{"compound": "monoclinic InGa5Se5S", "space_group": "#8", "method": "rev-vdW-DF2", "electron band mass [m0]": 0.10}
{"compound": "tetragonal Ta-Cu-Zn compound TaCuZn2", "space_group": "#123", "system": "(110) slab, 3.9 Å film", "method": "r2SCAN", "near-Fermi-level density of states (DOS, window half-width ≈ 0.2 eV) [states/eV per atom]": 0.493}
{"compound": "orthorhombic Zr3InC (zirconium indium carbide)", "space_group": "#63", "system": "tin-for-indium substitution (SnIn), 1 in 6", "method": "HSE06", "near-Fermi-level density of states (DOS, window half-width ≈ 0.4 eV) [states/eV per atom]": 0.461}
{"compound": "MgTaNi2", "space_group": "P4/mmm", "method": "r2SCAN+SOC", "near-Fermi-level density of states (DOS, window half-width ≈ 0.4 eV) [states/eV per atom]": 0.598}
{"compound": "Hf2TiVN4", "space_group": "R-3m", "method": "PBEsol", "near-Fermi-level density of states (DOS, window half-width ≈ 0.4 eV) [states/eV per atom]": 0.488}
{"compound": "BiIn2GaS6", "space_group": "P21/m", "system": "(010) surface, 5.7 Å film", "method": "HISS+SOC", "calculated E_g (direct) [eV]": 2.336}
{"compound": "Ti2WAgAl8", "space_group": "P4mm", "system": "Cd substituting for Al (next to 8 Al and 4 W), 1 in 16", "method": "LDA", "remark": "doubtful: it includes the strain energy of another functional's geometry", "substitution energy E_sub [eV]": 0.7}
{"compound": "monoclinic SnPt2S2Se4", "space_group": "#12", "method": "optB86b-vdW", "calculated E_g (direct) [eV]": 1.074}
{"compound": "monoclinic ordered Zr0.6Ti0.4S2", "space_group": "#12", "system": "nanosheet, 1 layer", "method": "rVV10", "mean nearest-neighbour (NN) spacing [Å]": 2.497, "separation of the outermost nuclei along the surface normal [Å]": 3.010, "unit-cell parameter a [Å]": 3.614, "unit cell dimension b [Å]": 15.68}
{"compound": "tetragonal silver gallium telluride (AgGaTe2)", "space_group": "#122", "system": "tungsten-for-silver substitution (WAg), 1 in 8", "method": "MACE-MPA-0 (machine-learned potential)", "substitution energy E_sub [eV]": 3.8}
{"compound": "Y5RuCu4", "system": "(110) film, about 7 Å thick", "method": "HSE06", "calculated bandgap [eV]": 0.0}
{"compound": "Mo-Ru-Ni compound MoRu2Ni", "system": "(100)-oriented film, about 8 Å thick ({11-20} on the underlying hexagonal axes), with Pt for the outermost Ni", "method": "HSEsol", "near-Fermi-level density of states (DOS, window half-width ≈ 0.2 eV) [states/eV per atom]": 0.630}
{"compound": "BaBi2O6", "space_group": "P-31m", "system": "(10-11) surface, 7.4 Å film", "lab value": "bulk BaBi2O6 (P-31m): optical gap = 1.93 eV (diffuse reflectance)", "method": "HSE06", "calculated bandgap [eV]": 2.9}
{"compound": "tetragonal LiCa2NTe", "space_group": "#123", "system": "zinc-for-lithium substitution (ZnLi), 1 in 6", "method": "PBEsol", "remark": "doubtful", "substitution energy E_sub [eV]": 0.8}
{"compound": "A15 Mo3Si", "space_group": "Pm-3n", "method": "PET-OMat-S (machine-learned potential)", "bulk modulus K [GPa]": 243}
{"compound": "InGa3As2Sb2", "space_group": "Cm", "method": "r2SCAN", "shear modulus (VRH average) [GPa]": 33.23, "E_Hill [GPa]": 83.54, "Poisson's ratio (Voigt–Reuss–Hill average)": 0.257, "calculated Vickers hardness (empirical relation) [GPa]": 5.018, "v_L (polycrystal) [km s⁻¹]": 4.310, "polycrystalline transverse sound velocity [km s⁻¹]": 2.465}
{"compound": "monoclinic ordered In0.25Ga0.75Se", "space_group": "#10", "method": "HSE06+D3", "volume per atom [Å^3/atom]": 26}
{"compound": "rhombohedral Ta2RuNiSi2 (tantalum ruthenium nickel silicide)", "space_group": "#160", "method": "MACE-MPA-0 (machine-learned potential)", "formation enthalpy [eV/atom]": -0.3}
{"compound": "tetragonal Cr-Al compound Cr5Al", "space_group": "#123", "method": "PBEsol+DMFT", "max. long-lived d moment (PM state) [Bohr magnetons]": 1.114, "highest instantaneous on-site magnetic moment of the d electrons [Bohr magnetons]": 2.362, "quasiparticle mass enhancement factor m*/m_b": 1.971}
{"compound": "tetragonal YMn2Al2C (yttrium manganese aluminum carbide)", "space_group": "#123", "system": "silicon-for-carbon substitution (SiC), 1 in 4", "method": "PET-OMat-S (machine-learned potential)", "substitution energy E_sub [eV]": -0.3}
{"compound": "C38-type manganese aluminum germanide", "lab value": "ordered moment = 1.4 μB (powder, for Mn, neutron diffraction)", "method": "r2SCAN", "near-Fermi-level density of states (DOS, window half-width ≈ 0.4 eV) [states/eV per atom]": 0.350, "spin polarization ratio near the Fermi energy [%]": 30.84, "maximum spin magnetic moment on a single atom [Bohr magnetons]": 2.590}
{"compound": "monoclinic Ga4NAs3", "space_group": "#6", "system": "sulfur-for-arsenic substitution (SAs) (site 1 of 3), 1 in 12", "method": "r2SCAN", "unit-cell parameter a [Å]": 6.220, "unit cell dimension b [Å]": 3.807, "lattice parameter c [Å]": 6.575, "doped-site bond distance d_avg, averaged over the 4 nearest neighbours [Å]": 2.409, "change in average atomic volume [%]": -0.134}
{"compound": "monoclinic Tc2P3 (technetium phosphide)", "space_group": "#12", "system": "(100) slab, 15.3 Å film", "method": "PBEsol", "work function Φ [eV]": 5.1}
{"compound": "triclinic Ti5Ni4P4 (titanium nickel phosphide)", "space_group": "#2", "system": "neutral titanium vacancy defect (VTi) (11-fold site), 26-atom cell", "method": "PBEsol", "remark": "doubtful: it relaxed to a cell whose proportions differ from the given one's by over 8%", "near-Fermi-level density of states (DOS, window half-width ≈ 0.4 eV) [states/eV per atom]": 0.708}
{"compound": "tetragonal Pt-Al compound PtAl8", "space_group": "#139", "system": "iridium-for-platinum substitution (IrPt), 1 in 8", "method": "r2SCAN+rVV10", "substitution energy E_sub [eV]": 0.1}
{"compound": "ScNb2O6", "space_group": "P21/c", "system": "(001) surface, 8.5 Å film", "method": "r2SCAN", "surface energy per unit area [J/m2]": 1.0}
{"compound": "Si4CGe3", "space_group": "C2", "system": "neutral Cu interstitial, 64-atom cell, from the pure elements", "method": "HSE06", "remark": "doubtful: it includes the strain energy of another functional's geometry", "defect formation energy [eV]": 1.9}
{"compound": "stannite CFTS", "system": "manganese-for-copper substitution (MnCu), 1 in 8", "method": "PET-OMat-S (machine-learned potential)", "remark": "not the ground state", "substitution energy E_sub [eV]": 0.0}
{"compound": "hexagonal Hf4AuGaN2 (hafnium gold gallium nitride)", "space_group": "#187", "system": "iron-for-gallium substitution (FeGa), 1 in 4", "method": "r2SCAN", "remark": "doubtful", "substitution energy E_sub [eV]": 1.8}
{"compound": "trigonal titanium diboride (TiB2)", "space_group": "#164", "system": "manganese-for-titanium substitution (MnTi), 1 in 18", "method": "r2SCAN+rVV10", "substitution energy E_sub [eV]": 3.0}
{"compound": "rhombohedral Rh-Ni compound Rh4Ni", "space_group": "#166", "method": "PBEsol", "formation enthalpy [eV/atom]": 0.0}
{"compound": "hexagonal Ir-Cu compound IrCu3", "space_group": "#194", "method": "r2SCAN+SOC", "near-Fermi-level density of states (DOS, window half-width ≈ 0.4 eV) [states/eV per atom]": 0.834}